DFT results

1. Li₃Lu₂ScPt₃Sn₃ (No. 44), fixed Li₃Lu₂ScPt₃Ge₃ cell: DFT (r2SCAN) (remark: without LO-TO splitting) highest zone-center phonon 411 cm⁻¹
2. HgZnO₂ (No. 160): DFT (r2SCAN) (remark: without LO-TO splitting) highest zone-center phonon 589 cm⁻¹
3. MgHg₂BeTe₄ (No. 115): hybrid DFT (HSE06) (remark: without LO-TO splitting) highest zone-center phonon 427 cm⁻¹
4. CaCdSe₂ (No. 166): DFT (PBEsol) (remark: without LO-TO splitting) highest zone-center phonon 203 cm⁻¹
5. NaCl-type scandium monoselenide, under biaxial strain of +0.75% in the (110) plane: DFT-LDA (remark: without LO-TO splitting) highest zone-center phonon 258 cm⁻¹
6. CsK₂OCl (No. 127): SevenNet-l3i5 (machine-learned potential) (remark: without LO-TO splitting) highest zone-center phonon 277 cm⁻¹
7. Cs₃SO₄Cl (No. 215): SevenNet-0 (machine-learned potential) (remark: without LO-TO splitting) highest zone-center phonon 981 cm⁻¹
8. TaNbPt₂Pd₈ (No. 12), +4.5% strain applied along the [100] axis: DFT (PBEsol) (remark: without LO-TO splitting) highest zone-center phonon 212 cm⁻¹
9. Cu2SnS3 (Imm2), +1% biaxial strain in the (001) plane: DFT (r2SCAN) (remark: without LO-TO splitting) highest zone-center phonon 345 cm⁻¹
10. zinc-blende mercury telluride, under biaxial strain of -2.4% in the (001) plane: SOGGA (remark: without LO-TO splitting) highest zone-center phonon 121 cm⁻¹; vs lab value: HgTe (zinc blende, F-43m): highest zone-centre phonon = 116 cm⁻¹ (film, 1.5 K, resonant Raman scattering)
11. V₃Ir₅ (No. 38): DFT (r2SCAN) (remark: without LO-TO splitting) highest zone-center phonon 284 cm⁻¹
12. ferroelectric lithium tantalate, uniaxial [0001] strain of +3%, laterally clamped: DFT (r2SCAN) (remark: without LO-TO splitting) highest zone-center phonon 900 cm⁻¹